Simulation summary

* stibnite S₃Sb₂ (Pnma, no. 62): r2SCAN+D4 magnetic moment 0.00 μ_B/atom
* GeRhTh (I4₁md, no. 109): r2SCAN magnetic moment 0.00 μ_B/atom
* LiYbF4 (I41/a): r2SCAN (remark: the magnetic order is undecided) magnetic moment 0.17 μ_B/atom
* Bi₄K₃Se₈ (R3̄m, no. 166): r2SCAN+rVV10 magnetic moment 0.00 μ_B/atom
* ZnMnN2 (I-42d): r2SCAN magnetic moment 0.75 μ_B/atom
* double perovskite Ca₂MgO₆W: r2SCAN+U magnetic moment 0.00 μ_B/atom
* CdO₄TlV (R3, no. 146): r2SCAN magnetic moment 0.00 μ_B/atom
* Ca₂CoFeO₆ (P1̄, no. 2): r2SCAN+U magnetic moment 0.70 μ_B/atom
* FeO₄Rb₂Ti (C222₁, no. 20): r2SCAN+U magnetic moment 0.00 μ_B/atom
* AlCrLa₂O₆ (R3̄, no. 148): r2SCAN+U magnetic moment 0.00 μ_B/atom
* Fe₂GeHf (Fm3̄m, no. 225): r2SCAN magnetic moment 0.00 μ_B/atom
* Ca₂N₂Zn (I4/mmm, no. 139): r2SCANh magnetic moment 0.00 μ_B/atom
* ordered Mg₀.₅Zn₀.₅CN₂ (R3̄m, no. 166): r2SCAN+rVV10 magnetic moment 0.00 μ_B/atom
* Hf₂Sn₃Zr₃ (P6₃/mcm, no. 193): r2SCAN magnetic moment 0.00 μ_B/atom
* BRuTa (P6̄2m, no. 189): r2SCAN magnetic moment 0.00 μ_B/atom
* BiIrLaO₆ (Pc, no. 7): r2SCAN magnetic moment 0.00 μ_B/atom
* cubic perovskite BaFeO₃: r2SCAN+rVV10 magnetic moment 0.80 μ_B/atom [experiment: saturation moment per atom 0.7 μB (cubic perovskite, powder, in a saturating field, magnetisation)]
* Cd₁₃Cl₃₈LiTi₆ (R3̄, no. 148): r2SCAN (remark: the magnetic order is undecided) magnetic moment 0.22 μ_B/atom
* Co₃O₆Tl (C2/m, no. 12): r2SCAN+U magnetic moment 0.00 μ_B/atom
* IIrSe (P6₃mc, no. 186): r2SCAN+D4 magnetic moment 0.00 μ_B/atom
* O₅SiSrZr (C2/c, no. 15): r2SCAN+rVV10 magnetic moment 0.00 μ_B/atom
* F₆Na₂Pu (P3, no. 143): r2SCAN (remark: the magnetic order is undecided) magnetic moment 0.44 μ_B/atom
* NaNiF3 (Pnma): r2SCAN+rVV10 magnetic moment 0.00 μ_B/atom [experiment: NaNiF3 (phase not stated): saturation moment per atom 0.0118 μB (in a saturating field, 77 K, weak ferromagnetic moment of canted antiferromagnet)]
* Ac₃Te₆Y (R3̄c, no. 167): r2SCAN+D4 magnetic moment 0.00 μ_B/atom